{"compound": "MgTiO₃", "space_group": "C2/m", "method": "mBJ", "theoretical minimum direct band gap [eV]": 4.668, "experiment": "MgTiO3 (R-3): band gap = 3.7 eV (298 K)"}
{"compound": "TiSO5", "space_group": "Pnma", "system": "-1.6% biaxial strain in the (100) plane", "method": "PBE", "theoretical minimum direct band gap [eV]": 2.157}
{"compound": "cubic perovskite AgNbO₃", "method": "HSE06@PBE", "theoretical minimum direct band gap [eV]": 3.643, "experiment": "AgNbO3 (Pbcm): band gap = 2.8 eV (polycrystal, UV-vis absorption)"}
{"compound": "TiGeO4", "space_group": "Cmmm", "method": "r²SCAN", "theoretical minimum direct band gap [eV]": 1.629}
{"compound": "YGa₂BN₄", "space_group": "P3m1", "method": "HSE06", "theoretical minimum direct band gap [eV]": 2.653}
{"compound": "GaBP2", "space_group": "P3m1", "method": "LDA (VWN)", "theoretical minimum direct band gap [eV]": 1.020}
{"compound": "La₂YLuO₆", "space_group": "Pm", "system": "+0.8% (100) biaxial strain", "method": "HSE06", "theoretical minimum direct band gap [eV]": 5.563}
{"compound": "HfMoO₅", "space_group": "Pm", "method": "PW91", "theoretical minimum direct band gap [eV]": 0.772}
{"compound": "TiSi2O6", "space_group": "C2", "method": "PBE+U", "theoretical minimum direct band gap [eV]": 4.510}
{"compound": "CuAu-ordered InGaP2", "space_group": "P-4m2", "system": "+2% biaxial strain in the (001) plane, other dimensions held", "method": "PBE", "theoretical minimum direct band gap [eV]": 0.539, "experiment": "unstrained InGaP2 (alloy, F-43m): band gap = 1.9 eV (295 K)"}
{"compound": "ordered Hf₀.₅Zr₀.₅O₂", "space_group": "Cmmm", "system": "[100]–[010] shear strain: +2.25%", "method": "HSE06@PBE", "theoretical minimum direct band gap [eV]": 5.549}
{"compound": "SnS", "space_group": "Pnma", "system": "+2% uniaxial strain along [001], other dimensions held", "method": "HSE06@PBE", "theoretical minimum direct band gap [eV]": 1.222, "experiment": "unstrained SnS (alpha-SnS, orthorhombic Pnma): smallest direct gap = 1.39 eV (single crystal, 27 K, spectroscopic ellipsometry)"}
{"compound": "ordered Ba₀.₅Ca₀.₅TiO₃", "space_group": "P4/mmm", "system": "fixed SrCaTi₂O₆ cell", "method": "PBEsol", "theoretical minimum direct band gap [eV]": 2.164}
{"compound": "ordered PbHf₀.₅Ti₀.₅O₃", "space_group": "P4mm", "method": "rSCAN", "theoretical minimum direct band gap [eV]": 3.256}
{"compound": "ordered SrZr₀.₅Ti₀.₅O₃", "space_group": "P4/mmm", "method": "PBE0", "theoretical minimum direct band gap [eV]": 4.623}
{"compound": "GaB₅As₆", "space_group": "Pmm2", "method": "GFN1-xTB (tight binding)", "remark": "doubtful: the gap is so narrow that the bands may be crossed or inverted", "theoretical minimum direct band gap [eV]": 0.042}